Calculated properties

formula; space group; case; functional; remark; result; measured
monoclinic O8RbS2V; C2/m, #12; -; r²SCAN; -; net spin moment 0.17 μB/atom; -
TiCu3Al; Cmcm; -; optB88-vdW; doubtful: it includes the strain energy of another functional's geometry; enthalpy of formation -0.23 eV/atom; -
trigonal MgO3Sn2; P3m1, #156; -; GW (G0W0@HSE06); -; calculated minimum direct energy gap 2.825 eV; -
GaB2N2Sb; Fmm2; -; rev-vdW-DF2; doubtful: it relaxed to a cell whose proportions differ from the given one's by over 8%; density of electronic states g(E) within roughly 0.2 eV on either side of the Fermi level 0.257 states/eV per atom; -
rhombohedral CuGaO6Si2; R3, #146; +1% biaxial strain parallel to (0001); PBEsol; -; calculated E_g 0.27 eV; -
tetragonal Ir2NiPt; I-4m2, #119; -; PBEsol+DMFT; -; calculated E_g 0.00 eV; -
monoclinic GeInSb; Cm, #8; -; HISS; -; density of electronic states g(E) within roughly 0.2 eV on either side of the Fermi level 0.305 states/eV per atom; -
orthorhombic BrClFH3Sn; Pnma, #62; -; r²SCAN+D3(BJ); -; reciprocal of the direction-averaged inverse hole effective mass 3.075 m_0; -
Sr2AlBiO6; I4/m; -; B3PW91; -; calculated minimum direct energy gap 2.683 eV; -
cubic Ga6O12SSr4; I-43m, #217; +2.25% biaxial strain parallel to (001); PBEsol; -; cell volume per atom 18.7 A^3/atom; -
tetragonal Bi4Hf5; I4/m, #87; -; HSE12s; -; calculated E_g 0.00 eV; -
rhombohedral C7Si9; R3m, #160; at 0.5 GPa; r²SCAN+rVV10; -; "a-axis lattice constant 2.819 Å; length of lattice vector c 79.28 Å; D_calc 3.075 g/cm3; avg. NN distance r_NN 1.879 Å; shortest Si–neighbor distance in the first coordination shell 1.771 Å; largest Si–ligand distance in the first coordination shell 3.027 Å"; -
CuO2; I41/amd; -; r²SCAN+D3(BJ); -; "D_calc 5.052 g/cm3; avg. NN distance r_NN 1.846 Å; a-axis lattice constant 3.741 Å; length of lattice vector c 8.978 Å; shortest interatomic distance involving Cu 1.846 Å"; -
Sn4TeS7; P3m1; -1.5% biaxial strain in the (0001) plane; HISS; -; average electron effective mass 0.42 m_0; -
W5Mo; C2/m; +1.2% biaxial strain in the (100) plane; PET-OMat-S (machine-learned potential); -; cell volume per atom 16.3 A^3/atom; -
orthorhombic InN3ScY; Imm2, #44; -; HSE06; -; calculated E_g 2.28 eV; -
cubic AlIrLiNb; F-43m, #216; -; r²SCAN; -; "polycrystalline shear modulus in the Voigt-Reuss-Hill approximation 100.3 GPa; polycrystalline Young's modulus (Hill) 253.9 GPa; elastic stiffness coefficient c11 267.2 GPa; elastic stiffness coefficient c12 137.6 GPa; elastic stiffness coefficient c44 134.4 GPa"; -
orthorhombic FePSb; Pmn21, #31; in the RuSbP lattice; rSCAN; -; density of electronic states g(E) within roughly 0.2 eV on either side of the Fermi level 0.251 states/eV per atom; -
triclinic C16H10HgN4O2; P-1, #2; at 1 GPa; HSE06+D3(BJ); -; "calculated minimum direct energy gap 2.554 eV; reciprocal of the direction-averaged inverse hole effective mass 1.520 m_0"; -
rhombohedral LiH3N3C3S3Cl; R3m, #160; -; r²SCAN; doubtful; average electron effective mass 1.75 m_0; -
rhombohedral Cr2HfN5Ti2; R-3m, #166; -; LDA; not the ground state; calculated E_g 0.00 eV; -
monoclinic BaFeLaO6Ta; Cm, #8; in the BaLaFeBiO6 lattice; PBEsol+DMFT; -; "largest paramagnetic-state d-shell local moment at long times 3.865 μ_B; max. instantaneous d moment 3.885 μ_B"; -
orthorhombic AgY; Cmcm, #63; -; r²SCAN+SOC; -; enthalpy of formation -0.32 eV/atom; AgY (Pm-3m): formation enthalpy -53.6 kJ/mol
tetragonal MoNb2Ta8V; I4/mmm, #139; -; SevenNet-0 (machine-learned potential); -; "polycrystalline shear modulus in the Voigt-Reuss-Hill approximation 22.61 GPa; polycrystalline Young's modulus (Hill) 65.45 GPa; elastic stiffness coefficient c11 243.1 GPa; elastic stiffness coefficient c12 198.6 GPa; elastic stiffness coefficient c13 186.9 GPa; elastic stiffness coefficient c33 237.1 GPa"; -